Calculated properties

| formula | symmetry | system | method | volume [Å³ per atom] | experimental value |
|---|---|---|---|---|---|
| CrCoGe (chromium cobalt germanide) | P-62m | - | GGA-PBEsol | 12 | CrCoGe (P63/mmc): volume 12.43 Å³/atom (300 K, diffraction) |
| InSb | P42/mnm | - | GGA-PBEsol | 37 | InSb (F-43m): volume 33.85 Å³/atom (diffraction) |
| Mo₂SnS₆ (molybdenum tin sulfide) | P3m1 | - | r2SCAN+D3(BJ) | 19 | - |
| Ag₂HgSiSe₂Te₂ | Pm | - | MACE-MPA-0 (machine-learned potential) | 30 | - |
| Cu₂MnSbS₄ | Fmm2 | all spins aligned parallel | WC | 20 | - |
| Cd3Hg2S3Te2 | I-4m2 | - | GGA-PBEsol | 29 | - |
| MgCdZn₂O₄ (magnesium cadmium zinc oxide) | R3m | +1% biaxial strain parallel to (11-20) | GGA-PBEsol | 13 | - |
| Hf₃Te₂Se | C2/m | - | r2SCAN+D3(BJ) | 23 | - |